Compound; Symmetry; measured; Functional; Mean atomic volume [Å3/atom]
CaGa12O19; P63mc; -; HSE06; 10.3
Cu2MgTiO4; C2/c; -; r2SCAN; 11.3
Zr2VSi2; P4/mbm; -; r2SCAN; 17.1
BaLa2SnOS; P4/nmm; -; r2SCAN+rVV10; 28.7
Sr3Hg9TeS11; C2; -; r2SCAN+rVV10; 25.4
MgRh2IrGe2; Pnma; -; r2SCAN; 15.1
Sm2Ru2Sn; C2/c; -; r2SCAN; 22.3
orthorhombic YPdAl; -; -; r2SCAN; 19.8
Ag2S (silver sulfide); I4_132; Ag2S (P21/c): volume 18.90 Å³/atom (diffraction); r2SCAN+rVV10; 18.9
Zr4As5; P6_3/mmc; -; r2SCAN; 21.9
PaCo4B; P6/mmm; -; r2SCAN; 12.0
ZnGaAl2SiN5; P2_1; -; HSE06; 10.5
Ba16Sr16Mg15SiP32; Cm; -; LAK; 29.3
Mg2HfIr2; I4/mmm; -; r2SCAN; 16.9
VMoC2; P6_3/mmc; -; r2SCAN; 9.6
NaSr7Ir4Nb4O24; R3; -; r2SCAN; 12.5